Calculated properties

At the HSE06@PBE level, calcium carbodiimide (space group R-3m) (at 2 GPa) shows a calculated energy gap of 4.93 eV.
According to PBEsol, nantokite (cuprous chloride) has a m_e* of 0.20 m₀. Experiment gives it an electron mass of 0.5 m_e (quoted handbook value).
At the PBEsol level, rock-salt potassium fluoride (+3% biaxial strain in the (001) plane) shows a strain energy per atom of 6.202 meV per atom and a direction-averaged in-plane stress σ_ip (positive for tension) of 1.922 GPa.
According to GW (G₀W₀@PBE), rutile zinc difluoride (at 3 GPa) has a calculated lowest direct bandgap of 6.948 eV. When ZnF2 (P42/mnm) at ambient pressure is measured, the band gap is 7.0 eV.